DFT results

| Formula | Symmetry | Case | Theory | Remark | Result | expt. |
|---|---|---|---|---|---|---|
| B19 WIr | - | (100) face | r2SCAN | - | surface energy σ 2.84 J m-2 | - |
| RbAl(SeO3)2 | R-3m | - | r2SCAN | - | magnetic moment per atom 0.00 μ_B/atom | - |
| LaGa$_{2}$ intermetallic | No. 129 | - | PBE | - | ΔH$_{f}$ -0.56 eV atom⁻¹ | LaGa2 (P6/mmm): formation enthalpy -0.7172 eV/atom (298 K, direct synthesis calorimetry) |
| IrPS | No. 29 | - | r2SCAN | - | incompressibility 202 GPa | - |
| LiBa$_{3}$Pd$_{6}$Ag$_{2}$ intermetallic | No. 166 | spin polarization neglected | r2SCAN | - | ΔH$_{f}$ -0.48 eV atom⁻¹ | - |
| TiOCl | No. 59 | - | r²SCAN+D4 | - | largest atom-resolved magnetic moment 0.65 Bohr magnetons; magnetization 0.00 T; energy gain of the FM state over the most stable alternative spin configuration -24.6 meV per magnetic atom | - |
| barium rhodium aluminum phosphide (BaRh$_{4}$Al$_{2}$P$_{2}$) | No. 139 | (001) face | r2SCAN | - | surface energy σ 0.73 J m-2 | - |
| cuprostibite (Cu$_{2}$Sb) | - | - | PBE | - | atomic volume 16.6 Å^3/atom | volume 16.28 Å³/atom (diffraction) |
| L12 ZrIr3 | Pm-3m | (110) surface | PBE | - | electron work function 4.44 eV | - |
| CsIr2Si2 | Fddd | (111) surface | r2SCAN | - | electron work function 2.37 eV | - |
| CsLi$_{2}$(OH)$_{3}$ | No. 11 | - | r2SCAN | - | ΔH$_{f}$ -1.58 eV atom⁻¹ | - |
| Ca paired with O in Al$_{16}$Ga$_{18}$In$_{2}$N$_{36}$ | - | - | VASP (HSE06 on PBE+U geometries) | - | defect level (VBM = 0) 0.5549 eV; energy barrier for hole capture 0.00788 eV; base-10 logarithm of the hole capture coefficient -7.40 cm³/s; optical emission energy E$_{em}$ 2.88 eV | - |
| HoPtIn intermetallic | No. 189 | - | r2SCAN | - | ρ$_{calc}$ 12.30 g/cm^3; formation energy ΔE$_{cp}$ relative to the most competing phases -67 meV per atom; DOS at E$_{F}$ 0.69 per eV per atom | - |
| potassium lithium oxide (KLiO) | No. 64 | - | optB86b-vdW | - | ρ$_{calc}$ 2.35 g/cm^3; formation energy ΔE$_{cp}$ relative to the most competing phases 5 meV per atom | - |
| sodium cobalt iridium sulfide (Na$_{2}$CoIrS$_{4}$) | No. 12 | (311) face, spin polarization neglected | r²SCAN+rVV10 | - | surface energy σ 0.86 J m-2 | - |
| HfNBr | P4/nmm | - | r²SCAN+D4 | - | ρ$_{calc}$ 6.17 g/cm^3 | - |
| montroydite (HgO) | Pnma | - | HSE06 | - | computed minimum vertical gap between the valence and conduction bands 2.86 eV | - |
| Pt$_{3}$Au-covered ruthenium (0001) strained by −1% and held at 300 °C under 10000 Pa | - | - | RPBE | - | lowest exchange energy E$_{ex}$ with the second layer 1.13 eV; activation energy of the reaction between O and H atoms 0.77 eV; OH + H activation energy (E$_{a}$) 0.29 eV | - |
| LiBaIn2I5 | Cmc21 | - | r²SCAN+rVV10 | - | magnetic moment per atom 0.00 μ_B/atom | - |
| Bi2UO6 | P-3m1 | - | r2SCAN | - | magnetic moment per atom 0.00 μ_B/atom | - |
| příbramite (CuSbSe$_{2}$) | - | - | r²SCAN+rVV10 | - | atomic volume 23.5 Å^3/atom | - |
| NaHf$_{4}$Tc$_{3}$Pd$_{2}$ intermetallic | No. 123 | - | r2SCAN | - | ΔH$_{f}$ -0.53 eV atom⁻¹ | - |
| InTiAsO6 | P-31c | - | r2SCAN | - | ΔH$_{f}$ -2.14 eV atom⁻¹ | - |
| MgH$_{2}$F$_{4}$ | No. 43 | (111) face | r²SCAN+rVV10 | - | surface energy σ 0.31 J m-2 | - |
| SiB3CP3 | P3m1 | - | HSE06 | - | computed bandgap energy 1.45 eV | - |
| barium beryllium silicide (BaBeSi) | No. 194 | (0001) face | r²SCAN+rVV10 | - | surface energy σ 1.03 J m-2 | - |
| Si with 1×10¹⁵ cm⁻³ Bi | - | - | VASP (r²SCAN) | - | E$_{B}$ 56.6 meV; temperature of free-carrier freeze-out 80.4 K | - |
| CsLaRh4As4 | P4mm | - | r²SCAN+rVV10 | - | ΔH$_{f}$ -0.72 eV atom⁻¹ | - |
| Ce2H(NH2)N2 | Pm | - | HSE06 | - | computed minimum vertical gap between the valence and conduction bands 2.71 eV | - |
| KPtBr3 | P21/c | Se on Br's site | r²SCAN+rVV10, against HSE06's band edges | - | donor level below the CBM 1.96 eV; acceptor ionisation energy (E$_{A}$ − E$_{V}$) 2.10 eV; trap depth of the deepest defect level, relative to the nearest band edge 0.81 eV | - |
| samarium rhodium germanide (SmRh$_{6}$Ge$_{4}$) | No. 187 | - | r2SCAN | 4f moments left out | magnetic moment per atom 0.00 μ_B/atom | saturation moment per atom 0.03091 μB (0.4 K, magnetisation) |
| CdAl2Se4 | I-42m | - | r²SCAN+rVV10 | - | atomic volume 25.3 Å^3/atom | CdAl2Se4 (I-4): volume 25.20 Å³/atom (diffraction) |